crystal & symmetry & experiment & theory & volume per atom [Å³/atom] \\
\hline
trigonal TlSiO$_{3}$ & #162 & - & DFT (r2SCAN) & 14.6 \\
half-Heusler magnesium silver antimonide & - & MgAgSb (I-4c2): volume = 22.27 Å³/atom (diffraction) & LAK & 24.3 \\